Within r2SCAN+rVV10, rhombohedral Hf2PtNiSi2 in R3m, No. 160 is found to have a formation energy of -0.95 eV/atom. tetragonal CsFe2Sb2 in I4/mmm, No. 139 was studied in PET-OMat-S (machine-learned potential) (remark: doubtful: the cells may differ in a second way, such as a distortion that only some of them made, so their differences needn't come from the stated change), where its volume equals 26.3 Å³/atom. When it is measured, the volume is 24.62 Å³/atom (diffraction). orthorhombic Y4AlS3 in Cmmm, No. 65 was studied in HISS, where its density of states within about 0.4 eV of the Fermi level equals 0.280 states/eV per atom. monoclinic Co2Zr3Si4 in C2/m, No. 12 was studied in vdW-DF2, where its density of states within about 0.4 eV of the Fermi level equals 0.655 states/eV per atom. Within PET-OMAD-S (machine-learned potential), a neutral Ga vacancy in rhombohedral GaAl3PSb3 in R3m, No. 160 (pure-element reservoirs, 32-atom supercell) is found to have a formation energy of 2.88 eV. hexagonal Fe11Co in P-6m2, No. 187 was studied in HSE06, where its elastic constant C33 equals 659.9 GPa, its elastic constant C44 equals 186.2 GPa and its Poisson's ratio (Hill average) equals 0.241. Within PET-MAD-S 1.6 (machine-learned potential), the (010) face of orthorhombic Al5PAsSb3 in Imm2, No. 44 (thickness t = 8.4 Å) is found to have a surface energy of 0.70 J/m2. Within r2SCAN, monoclinic KLiTiCrSe4 in P2/m, No. 10 is found to have a largest spin moment on one atom of 3.188 μB. Within r2SCAN+SOC, monoclinic ordered Ta0.75Nb1.25N3 in Pm, No. 6 (remark: doubtful: it includes the strain energy of another functional's geometry) is found to have an energy of mixing from Ta2N3 and Nb2N3 in the Pnma structure of -7.838 meV/atom. The (001) face of monoclinic RbNaCdO2 in C2/c, No. 15 (thickness t = 4.8 Å) was studied in HSE12s (remark: doubtful: it includes the strain energy of another functional's geometry), where its surface energy equals 0.40 J/m2. Within PBEsol, the (100) surface of RhAgTe4 in P2/m (15.4 Å film) is found to have a surface energy of 0.35 J/m2. The (001) face of tetragonal ScMnGe in P4/nmm, No. 129 (thickness t = 13.4 Å) was studied in HSE06 (remark: doubtful), where its work function equals 2.91 eV. rhombohedral LiUO3 in R3c, No. 161 was studied in PBEsol+U, where its largest spin moment on one atom equals 0.874 μB. Within HISS, the (11-20) surface of PdZnF6 in R-3 (7.5 Å film) is found to have a calculated band gap of 3.35 eV. Within PBEsol, the (001) face of monoclinic SrTlO2Br in P21/m, No. 11 (thickness t = 16.4 Å) is found to have a calculated band gap of 1.64 eV. Zr3PdPtNiAl3 in P-6 was studied in MS0, where its formation energy equals -0.92 eV/atom. Hg substituting for Na (site 2 of 2) in Na2CaSnBr6 in R3 (1 in 6) was studied in PBEsol+D3(BJ), where its substitution energy equals 3.61 eV. A neutral interstitial H atom in rhombohedral RuAgBi2O6 in R3, No. 146 (pure-element reservoirs, 30-atom supercell) was studied in PET-OMat-S (machine-learned potential), where its formation energy equals -0.58 eV. Within r2SCAN, Mn3Fe3PtNi in P4mm is found to have a net magnetic moment of 2.64 μB/atom. The (001) face of orthorhombic V11Fe in Immm, No. 71 (thickness t = 6.2 Å) was studied in r2SCAN, where its mean distance to the nearest neighbour equals 2.485 Å, its distance between the film's outermost nuclei equals 4.071 Å and its shortest distance between two atoms equals 2.461 Å. Within PBEsol, rhombohedral LaMnAl3 in R-3m, No. 166 is found to have a density of states within about 0.4 eV of the Fermi level of 0.376 states/eV per atom. A neutral Co vacancy in Ba2Cu2CoO2S2 in I4/mmm (36-atom cell, from the pure elements) was studied in r2SCAN, where its formation energy equals -0.37 eV. The (110) face of cubic Ir2ZnAl in Fm-3m, No. 225 (thickness t = 10.6 Å) was studied in PBEsol (remark: doubtful), where its density of states within about 0.2 eV of the Fermi level equals 0.523 states/eV per atom. Within PBEsol, monoclinic Hf2NbVN4 in Cm, No. 8 (remark: without LO-TO splitting) is found to have a highest zone-center phonon frequency of 659 cm-1. The (10-10) face of rhombohedral CoPt2Ni in R-3m, No. 166 (thickness t = 7.7 Å) was studied in r2SCAN, where its work function equals 5.00 eV. Within r2SCAN+rVV10, a neutral F interstitial in CsHPtF6 in C2 (36-atom cell, from the pure elements) (remark: doubtful: it includes the strain energy of another functional's geometry) is found to have a formation energy of -1.06 eV. MgAs2 in Cmce was studied in r2SCAN, where its formation energy equals -0.39 eV/atom. Within MACE-MPA-0 (machine-learned potential), cubic Ti12Ir2CuNi in Fm-3, No. 202 is found to have a shear modulus (Hill average) of 37.86 GPa, a Young's modulus (Hill average) of 104.9 GPa, a highest zone-centre vibration of the computed cell of 260.7 cm⁻¹, an energy of mixing from Ti6IrCu and Ti6IrNi in the Pm-3 structure of -0.255 meV/atom, a Poisson's ratio (Hill average) of 0.386 and a longitudinal speed of sound in a polycrystal of 5.270 km/s. Within r2SCAN, a neutral O interstitial in Ba2ZnN2 in I4/mmm (25-atom cell) is found to have a largest shift of a host atom of 0.213 Å. Within BEEF-vdW, SrCa3Pt2Cu2Al8 in Cm is found to have a density of states within about 0.4 eV of the Fermi level of 0.407 states/eV per atom. The (100) face of tetragonal Zr2AgAl2 in P4/mbm, No. 127 (thickness t = 6.6 Å) was studied in HISS, where its work function equals 3.78 eV. tetragonal Ca4GeS5 in I4, No. 79 was studied in PBEsol (remark: doubtful), where its mean electron effective mass equals 0.44 m_e.